In4Se3 in Pnnm, no. 58, temperature: 300 by r2SCAN => κL along the highest-κ direction at room temperature (r2SCAN, BTE) 1.07 W/mK, lattice contribution to the thermal conductivity at room temperature (directional average, single isotope per element, r2SCAN + BTE) 0.73 W/mK, Γ_4ph/Γ_total of heat-carrying phonons at room temperature (r2SCAN, BTE) 17.3 %, phonon mean free path at 50% cumulative lattice thermal conductivity at room temperature (BTE, r2SCAN) 23.6 nm, lattice contribution to the thermal conductivity along a at room temperature (Boltzmann transport, r2SCAN functional) 0.41 W/mK, lattice thermal conductivity along the b axis at room temperature (BTE, r2SCAN) 0.70 W/mK; vs experiment: thermal conductivity 0.84 W/(m K) (polycrystal, 323 K, less the electrons' part, laser flash)
MgCN2 in R-3m, temperature: 300 by r2SCAN => κL along the highest-κ direction at room temperature (r2SCAN, BTE) 28.41 W/mK, lattice contribution to the thermal conductivity at room temperature (directional average, single isotope per element, r2SCAN + BTE) 25.77 W/mK, Γ_4ph/Γ_total of heat-carrying phonons at room temperature (r2SCAN, BTE) 26.0 %, phonon mean free path at 50% cumulative lattice thermal conductivity at room temperature (BTE, r2SCAN) 22.8 nm, lattice contribution to the thermal conductivity along a at room temperature (Boltzmann transport, r2SCAN functional) 23.08 W/mK, lattice thermal conductivity along the b axis at room temperature (BTE, r2SCAN) 23.08 W/mK
Be3PdTe4 in P-4m2, temperature: 300 by r2SCAN+rVV10 => κL along the highest-κ direction at room temperature (r2SCAN, BTE) 26.70 W/mK, lattice contribution to the thermal conductivity at room temperature (directional average, single isotope per element, r2SCAN + BTE) 23.23 W/mK, Γ_4ph/Γ_total of heat-carrying phonons at room temperature (r2SCAN, BTE) 7.7 %, phonon mean free path at 50% cumulative lattice thermal conductivity at room temperature (BTE, r2SCAN) 77.9 nm, lattice contribution to the thermal conductivity along a at room temperature (Boltzmann transport, r2SCAN functional) 26.70 W/mK, lattice thermal conductivity along the b axis at room temperature (BTE, r2SCAN) 26.70 W/mK
alpha-PbO2-type SnO2 in Pbcn, temperature: 300 by r2SCAN => κL along the highest-κ direction at room temperature (r2SCAN, BTE) 31.32 W/mK, lattice contribution to the thermal conductivity at room temperature (directional average, single isotope per element, r2SCAN + BTE) 29.12 W/mK, Γ_4ph/Γ_total of heat-carrying phonons at room temperature (r2SCAN, BTE) 3.0 %, phonon mean free path at 50% cumulative lattice thermal conductivity at room temperature (BTE, r2SCAN) 96.3 nm, lattice contribution to the thermal conductivity along a at room temperature (Boltzmann transport, r2SCAN functional) 27.58 W/mK, lattice thermal conductivity along the b axis at room temperature (BTE, r2SCAN) 25.18 W/mK; vs experiment: SnO2 (rutile, P42/mnm): thermal conductivity 55 W/(m K) (in the basal plane)
GaAl3O6 in P-1, no. 2 by r2SCAN => κL along the highest-κ direction at room temperature (r2SCAN, BTE) 24.36 W/mK
Tl2AlTi(AsO4)3 in P213, temperature: 300 by r2SCAN => κL along the highest-κ direction at room temperature (r2SCAN, BTE) 1.18 W/mK, lattice contribution to the thermal conductivity at room temperature (directional average, single isotope per element, r2SCAN + BTE) 1.18 W/mK, Γ_4ph/Γ_total of heat-carrying phonons at room temperature (r2SCAN, BTE) 20.7 %, phonon mean free path at 50% cumulative lattice thermal conductivity at room temperature (BTE, r2SCAN) 0.9 nm, lattice contribution to the thermal conductivity along a at room temperature (Boltzmann transport, r2SCAN functional) 1.18 W/mK, lattice thermal conductivity along the b axis at room temperature (BTE, r2SCAN) 1.18 W/mK
Sm2Pt2O7 in Fd-3m, no. 227, temperature: 300 by r2SCAN => κL along the highest-κ direction at room temperature (r2SCAN, BTE) 16.31 W/mK, lattice contribution to the thermal conductivity at room temperature (directional average, single isotope per element, r2SCAN + BTE) 16.59 W/mK, Γ_4ph/Γ_total of heat-carrying phonons at room temperature (r2SCAN, BTE) 5.0 %, phonon mean free path at 50% cumulative lattice thermal conductivity at room temperature (BTE, r2SCAN) 208.6 nm, lattice contribution to the thermal conductivity along a at room temperature (Boltzmann transport, r2SCAN functional) 16.31 W/mK, lattice thermal conductivity along the b axis at room temperature (BTE, r2SCAN) 16.31 W/mK
BaCuScS3 in Cmcm, no. 63 by r2SCAN => κL along the highest-κ direction at room temperature (r2SCAN, BTE) 4.31 W/mK, lattice contribution to the thermal conductivity at room temperature (directional average, single isotope per element, r2SCAN + BTE) 3.17 W/mK, Γ_4ph/Γ_total of heat-carrying phonons at room temperature (r2SCAN, BTE) 8.6 %, phonon mean free path at 50% cumulative lattice thermal conductivity at room temperature (BTE, r2SCAN) 16.8 nm, lattice contribution to the thermal conductivity along a at room temperature (Boltzmann transport, r2SCAN functional) 4.31 W/mK, lattice thermal conductivity along the b axis at room temperature (BTE, r2SCAN) 2.37 W/mK
KNaAl2Sb8 in Pmn21, no. 31, temperature: 300 by r2SCAN+rVV10 => κL along the highest-κ direction at room temperature (r2SCAN, BTE) 1.71 W/mK, lattice contribution to the thermal conductivity at room temperature (directional average, single isotope per element, r2SCAN + BTE) 0.88 W/mK, Γ_4ph/Γ_total of heat-carrying phonons at room temperature (r2SCAN, BTE) 19.9 %, phonon mean free path at 50% cumulative lattice thermal conductivity at room temperature (BTE, r2SCAN) 10.0 nm, lattice contribution to the thermal conductivity along a at room temperature (Boltzmann transport, r2SCAN functional) 1.71 W/mK, lattice thermal conductivity along the b axis at room temperature (BTE, r2SCAN) 0.44 W/mK
Sc2O3 in R-3c, temperature: 300, grain: 20 by r2SCAN => κL along the highest-κ direction at room temperature (r2SCAN, BTE) 15.83 W/mK, lattice contribution to the thermal conductivity at room temperature (directional average, single isotope per element, r2SCAN + BTE) 15.80 W/mK, Γ_4ph/Γ_total of heat-carrying phonons at room temperature (r2SCAN, BTE) 3.6 %, phonon mean free path at 50% cumulative lattice thermal conductivity at room temperature (BTE, r2SCAN) 51.6 nm, lattice contribution to the thermal conductivity along a at room temperature (Boltzmann transport, r2SCAN functional) 15.83 W/mK, lattice thermal conductivity along the b axis at room temperature (BTE, r2SCAN) 15.83 W/mK; vs experiment: Sc2O3 (Ia-3): thermal conductivity 16.5 W/(m K) (295 K)
TiPtSi in F-43m, no. 216, temperature: 300 by r2SCAN => κL along the highest-κ direction at room temperature (r2SCAN, BTE) 28.94 W/mK, lattice contribution to the thermal conductivity at room temperature (directional average, single isotope per element, r2SCAN + BTE) 30.33 W/mK, Γ_4ph/Γ_total of heat-carrying phonons at room temperature (r2SCAN, BTE) 3.0 %, phonon mean free path at 50% cumulative lattice thermal conductivity at room temperature (BTE, r2SCAN) 106.7 nm, lattice contribution to the thermal conductivity along a at room temperature (Boltzmann transport, r2SCAN functional) 28.94 W/mK, lattice thermal conductivity along the b axis at room temperature (BTE, r2SCAN) 28.94 W/mK
CrRh3O6 in R3, temperature: 300 by r2SCAN (remark: without scattering by spins) => κL along the highest-κ direction at room temperature (r2SCAN, BTE) 58.21 W/mK, lattice contribution to the thermal conductivity at room temperature (directional average, single isotope per element, r2SCAN + BTE) 55.87 W/mK, lattice contribution to the thermal conductivity along a at room temperature (Boltzmann transport, r2SCAN functional) 54.49 W/mK, lattice thermal conductivity along the b axis at room temperature (BTE, r2SCAN) 54.49 W/mK, κL along c at room temperature (r2SCAN-BTE) 58.21 W/mK